DFT results

* rhombohedral Ge2H2O3 (space group R-3): r2SCAN+D4 density 3.34 g/cm³, energy above competing phases 161 meV/atom
* tetragonal Cs3CoF6 (space group I4/m), no spin: r2SCAN+U energy of formation -2.72 eV/atom
* orthorhombic Pb2OIF (space group Cmme): DFT (r2SCAN) net moment 0.00 μB/atom
* Mg3Pd2Bi (space group P4/mmm): DFT (r2SCAN) volume 19.4 Å³/atom
* trigonal LiTbCu2P2 (space group P-3m1): DFT (r2SCAN) (remark: 4f moments left out) net moment 0.00 μB/atom
* monoclinic sodium carbodiimide (space group C2/m): DFT (r2SCAN) density 2.24 g/cm³, energy above competing phases -161 meV/atom, cohesive energy 4.45 eV/atom
* monoclinic cadmium thiogermanate (space group Cc): the Wannier-Mott model (on r2SCAN's masses and permittivity) binding energy of the exciton by the Wannier-Mott model 0.075 eV, radius of the exciton by the Wannier-Mott model 17.1 Å
* orthorhombic PClF4 (space group Cmcm): r2SCAN+D4 calculated least direct gap 6.17 eV
* tetragonal Cs2IrH5 (space group P4/mmm): DFT (r2SCAN) density 4.79 g/cm³, cohesive energy 2.83 eV/atom
* tetragonal Fe3Rh4Sb (space group P4/mmm): DFT (r2SCAN) net moment 0.00 μB/atom
* trigonal Mn5P2Te2 (space group P-3m1): DFT (r2SCAN) states at Fermi level 0.03 per eV per atom
* TaON (space group Pca21): DFT (r2SCAN) density 11.23 g/cm³, energy above competing phases 60 meV/atom, cohesive energy 7.31 eV/atom
* tetragonal Cs5CuO3 (space group P4/mmm): DFT (PBE) volume 30.5 Å³/atom
* cubic Ca3Au3Sb4 (space group I-43d): DFT (r2SCAN) net moment 0.00 μB/atom
* orthorhombic vanadium(II) oxide (space group Pmmn): DFT (r2SCAN) shear modulus 99 GPa, Young's modulus 252 GPa
* orthorhombic V2Mo (space group Fmmm): DFT (r2SCAN) density 7.81 g/cm³, energy above competing phases 33 meV/atom, cohesive energy 5.06 eV/atom, states at Fermi level 1.04 per eV per atom
* monoclinic Na2AgF4 (space group P21/c): DFT (r2SCAN) density 3.75 g/cm³, cohesive energy 3.47 eV/atom
* ZrFe4Zn4Al4 (space group I4/mmm), transition: Curie: PBE linear response Curie-Weiss temperature by linear response 681 K, magnon bandwidth by linear response 447 meV
* thortveitite-type Sc2Ge2O7 (space group C2/m): hybrid DFT (HSE06) calculated least direct gap 6.41 eV, density 4.21 g/cm³, energy above competing phases -7 meV/atom
* Zr2TaC3 (space group C2/m): DFT (PBE) volume 12.3 Å³/atom
* cubic Rb2NiPdCl6 (space group Fm-3m): r2SCAN+rVV10 net moment 0.00 μB/atom
* monoclinic RbAu(IO3)4 (space group C2): DFT (PBE) calculated least direct gap 2.28 eV; vs experimental value: band gap 2.5 eV
* LaPdAl2 (space group Cmcm): DFT (r2SCAN) energy of formation -0.78 eV/atom
* orthorhombic Rb2PdS6 (space group Pccm): r2SCAN+rVV10 density 3.29 g/cm³, cohesive energy 3.32 eV/atom
* trigonal LaCrTeO6 (space group P312): r2SCAN+U net moment 0.00 μB/atom
* MnO (space group P63/mmc), transition: Néel: r2SCAN+U fit to orders Curie-Weiss temperature by the fit to orders -484 K, magnon bandwidth by the fit to orders 33 meV, magnon speed by the fit to orders 12.4 km/s; vs experimental value: MnO (fcc, Fm-3m): Curie-Weiss temperature -610 K
* tetragonal BaAg2Sn2 (space group I4/mmm): DFT (r2SCAN) net moment 0.00 μB/atom
* tetragonal Mn3O2F4 (space group P41212): r2SCAN+U largest atomic moment 3.87 μB, magnetisation 1.46 T, size of the spin polarisation at Fermi level 100 %, lead of parallel spins over the best other order 44 meV per magnetic atom
* Pb2CuO3 (space group Ibam): r2SCAN+rVV10 largest atomic moment 0.61 μB, magnetisation 0.00 T, lead of parallel spins over the best other order -17.1 meV per magnetic atom
* triclinic K2FeBr4 (space group P-1): r2SCAN+U volume 34.2 Å³/atom
* tetragonal YIrGe2Si (space group I4mm), no spin: DFT (r2SCAN) volume 18.3 Å³/atom
* TiCuAl (space group Cmcm), no spin: DFT (PBE) volume 14.6 Å³/atom